DFT results

HSE06 hybrid DFT gives V_Ag (q = 0) in Ag1 Al1 Cl6 Cs2 [Fm-3m] (periodic cell with 40 atoms) a theoretical widest gap near the Fermi level of 3.666 eV, a theoretical gap between filled and empty levels of 0.283 eV, a net spin moment of the cell of 1 μB and a largest spin moment on one atom of 0.139 μB.
HSE06@PBE predicts that Au1 Li1 S1 [Fddd] has a theoretical widest gap near the Fermi level of 2.132 eV and a theoretical gap between filled and empty levels of 2.132 eV.
r2SCAN meta-GGA predicts that O3 Si1 Zn1 [Cm] has a theoretical widest gap near the Fermi level of 1.655 eV and a theoretical gap between filled and empty levels of 1.655 eV.
HSEsol predicts that Ge_Si (q = 0) (next to 2 Ge and 2 Si) in Ge2 Si1 [C2/m] (periodic cell with 36 atoms) has a theoretical widest gap near the Fermi level of 0.862 eV and a theoretical gap between filled and empty levels of 0.862 eV.
AM05 gives akdalaite (HAl5O8) a theoretical widest gap near the Fermi level of 4.957 eV and a theoretical gap between filled and empty levels of 4.957 eV.
GGA-PBEsol gives In_Zn (site 4 of 4) in S2 Se1 Zn3 [R3] (site fraction 1/12) (remark: doubtful: the moment doesn't fit the electron count, so bands are partly filled on this k-mesh) a theoretical widest gap near the Fermi level of 1.088 eV and a theoretical gap between filled and empty levels of 0.000 eV.
GGA-PBE predicts that Zn_Al (site 1 of 2) in Al2 Ga1 Sb3 [P3m1] (5.56% Zn substitution) has a theoretical widest gap near the Fermi level of 0.341 eV and a theoretical gap between filled and empty levels of 0.000 eV.
HSE06 hybrid DFT gives Al2 N1 P1 [P3m1] a theoretical widest gap near the Fermi level of 0.210 eV and a theoretical gap between filled and empty levels of 0.210 eV.
PBE0@PBE gives V_O (q = 0) (site 5 of 6) in Cd1 O6 Zn5 [P3m1] (periodic cell with 36 atoms) (remark: doubtful) a theoretical widest gap near the Fermi level of 1.329 eV.
PBE+rVV10L gives Ge_Si (q = 0) (site 7 of 7) in ordered Ge0.3Si0.7 [Cm] (periodic cell with 30 atoms) a theoretical widest gap near the Fermi level of 0.591 eV and a theoretical gap between filled and empty levels of 0.591 eV. In experiments on Ge0.3Si0.7 (alloy, amorphous), the optical gap is 1.55 eV (film, hydrogenated (a-Si1-xGex:H), glow discharge).
RPBE gives Cl_O (next to 2 Ta) in Ba2 O6 Sc1 Ta1 [Amm2] (site fraction 1/18) a theoretical widest gap near the Fermi level of 1.738 eV and a theoretical gap between filled and empty levels of 0.000 eV. As measured, undoped Ba2 O6 Sc1 Ta1 (Fm-3m) has a band gap of 4.66 eV (powder, diffuse reflectance).
vdW-DF-cx predicts that Ga2 N3 Sc1 [P63mc] has a theoretical widest gap near the Fermi level of 2.063 eV and a theoretical gap between filled and empty levels of 2.063 eV.
GGA-PBEsol gives N_O (next to 1 Ga and 2 Sc) in Ga1 O3 Sc1 [C2/m] (16.7% N substitution) a theoretical widest gap near the Fermi level of 2.076 eV and a theoretical gap between filled and empty levels of 0.000 eV.
HSE06@PBE gives B-Nb2O5 [C2/c] a theoretical widest gap near the Fermi level of 4.507 eV and a theoretical gap between filled and empty levels of 4.507 eV. When Nb2O5 (phase not stated) is measured, the band gap is 3.4 eV (approximate).
PBEsol0 predicts that O substituting for F in H4PF [P63mc] (1 in 6) (remark: doubtful) has a theoretical widest gap near the Fermi level of 3.796 eV.
HSE06+D4 predicts that a neutral In interstitial in InAlN2 [Cm] (36-atom cell) has a theoretical widest gap near the Fermi level of 0.829 eV and a theoretical gap between filled and empty levels of 0.000 eV. Measurements on Al0.5In0.5N (alloy, wurtzite, P63mc) find an optical gap of 2.56 eV (film, sputtered on sapphire, degenerate n-type 10^20-10^21 cm-3, Burstein-Moss shifted).
HSE06 hybrid DFT predicts that Pt substituting for Pd in PdAs2 [C2/c] (1 in 18) has a theoretical widest gap near the Fermi level of 1.030 eV and a theoretical gap between filled and empty levels of 1.030 eV.
r2SCAN meta-GGA gives Cl_O (site 2 of 2) in Ni3 O6 Te1 [R3] (site fraction 1/24) (remark: not the ground state) a theoretical widest gap near the Fermi level of 0.472 eV and a theoretical gap between filled and empty levels of 0.000 eV. Measurements on Ni3 O6 Te1 (R3) find an optical gap of 2.6 eV (roughly, the onset of strong interband transitions, at 4.2 and 300 K, from optical transmittance, on a single crystal).
PBE+D3(BJ) gives S_I in Br2 Cd1 Hg1 I2 [P-4m2] (site fraction 1/8) a theoretical widest gap near the Fermi level of 0.928 eV and a theoretical gap between filled and empty levels of 0.000 eV.
PBE+D2 gives Sn2SSe3 [P3m1] a theoretical widest gap near the Fermi level of 0.599 eV and a theoretical gap between filled and empty levels of 0.599 eV.
r2SCAN meta-GGA predicts that Cd2 Mg1 S3 Te1 Zn1 [Pm] has a theoretical widest gap near the Fermi level of 1.635 eV and a theoretical gap between filled and empty levels of 1.635 eV.
HSE06@PBE gives Si_Hf in tetragonal HfO2 (site fraction 1/8) a theoretical widest gap near the Fermi level of 6.217 eV and a theoretical gap between filled and empty levels of 6.217 eV. Experiment gives undoped HfO2 (phase not stated) a band gap of 5.8 eV (approximate).
GGA-PBE gives F_O (site 1 of 3) in ordered Ge0.25Si0.75O2 [C2/m] (12.5% F substitution) a theoretical widest gap near the Fermi level of 1.798 eV and a theoretical gap between filled and empty levels of 0.000 eV.
GGA-PBEsol predicts that Cd_Ag in Ag1 N1 O3 [R3c] (25% Cd substitution) has a theoretical widest gap near the Fermi level of 0.692 eV and a theoretical gap between filled and empty levels of 0.000 eV.
GGA-PBEsol gives Ba2 F3 H1 [R3m] a theoretical widest gap near the Fermi level of 4.032 eV and a theoretical gap between filled and empty levels of 4.032 eV.
r2SCAN meta-GGA predicts that Ca_Sc in Al1 Sb2 Sc1 [R3m] (site fraction 1/7) (remark: doubtful: the moment doesn't fit the electron count, so bands are partly filled on this k-mesh) has a theoretical widest gap near the Fermi level of 1.023 eV and a theoretical gap between filled and empty levels of 0.000 eV.
PBE0 predicts that S_P (8-fold site) in P4 Sr3 [Cc] (site fraction 1/16) (remark: doubtful: a missing or small moment may come from starting with too little spin, or none) has a theoretical widest gap near the Fermi level of 0.638 eV, a theoretical gap between filled and empty levels of 0.000 eV, a net spin moment of the cell of 0.000 μB and a largest spin moment on one atom of 0.000 μB.
LAK gives V_Cd (q = 0) in Al1 Cd1 In1 O4 [R3m] (periodic cell with 28 atoms) a theoretical widest gap near the Fermi level of 1.521 eV and a theoretical gap between filled and empty levels of 0.035 eV.
PBE+D3(BJ) gives W3MoSe8 [P-6m2] a theoretical widest gap near the Fermi level of 0.805 eV and a theoretical gap between filled and empty levels of 0.805 eV.
HSE06@PBE gives a neutral Se interstitial in Ge4SSeTe2 [Pm] (under -1.5% of biaxial strain in the (010) plane (on the ordered crystal's own axes), 32-atom cell) (remark: doubtful) a theoretical widest gap near the Fermi level of 0.272 eV and a theoretical gap between filled and empty levels of 0.272 eV.
rSCAN predicts that ordered Sn0.5Ge0.5O2 [Pnc2] has a theoretical widest gap near the Fermi level of 2.040 eV and a theoretical gap between filled and empty levels of 2.040 eV.
r2SCAN meta-GGA gives ordered Ge0.25Si0.75 [P2/m] a theoretical widest gap near the Fermi level of 0.670 eV and a theoretical gap between filled and empty levels of 0.670 eV.